Calculations on stannite Cu2CdSnSe4 with DFT-PBEsol yield a cell volume per atom of 24.1 Å³ per atom. In experiments on it, the volume is 24.26 Å³/atom (diffraction).

Calculations on BaSrTi2O6 (P4mm) (+3% biaxial strain in the (001) plane) with rigid-ion Morse (force field) yield a cell volume per atom of 12.8 Å³ per atom.

With PET-MAD-S 1.6 (machine-learned potential), we obtain for shandite-type Ni3Sn2S2 (R-3m) (+2% biaxial strain in the (11-20) plane) a cell volume per atom of 16.8 Å³ per atom. Experiment gives unstrained Ni3Sn2S2 (R-3m) a volume of 16.19 Å³/atom (diffraction).

With revTPSS, we obtain for WMo (No. 65) (-3% biaxial strain in the (001) plane) a cell volume per atom of 15.1 Å³ per atom.

With SevenNet-l3i5 (machine-learned potential), we obtain for Sr2IrO4 (No. 139) a cell volume per atom of 14.3 Å³ per atom. Experiment gives Sr2IrO4 (I41/acd) a volume of 13.89 Å³/atom (diffraction).

With PET-OMat-S (machine-learned potential), we obtain for Sn4S2SeTe (No. 12) a cell volume per atom of 27.5 Å³ per atom.

With PW91, we obtain for Ti2P4Te (No. 187) a cell volume per atom of 25.1 Å³ per atom.

With DFT-PBEsol, we obtain for TiTaAlC (No. 187) a cell volume per atom of 13.8 Å³ per atom.